Computed values

formula  space group  observed  functional  mean atomic volume [Å³/atom]
monoclinic CFe<sub>2</sub>Si<sub>2</sub>Y<sub>2</sub>  C2/m, monoclinic  -  PBEsol  14.9
matlockite-type BaClH  -  volume 23.29 Å³/atom (diffraction)  HSE06  23.4